Benchmark for polar Dion–Jacobson phase CsNdNb2O7

### Static dielectric constant
| source | value | notes |
|---|---|---|
| r2SCAN meta-GGA | 23.1 | calculated |
| lab | 55 | n=2 Dion-Jacobson layered perovskite, polar orthorhombic P21am, ceramic, 300 K, impedance spectroscopy |

### Volume
| source | value | notes |
|---|---|---|
| DFT (PBEsol) | 15.09 Å³/atom | calculated |
| r2SCAN meta-GGA | 15.34 Å³/atom | calculated |
| HSEsol | 14.9 Å³/atom | calculated |
| lab | 15.13 Å³/atom | diffraction |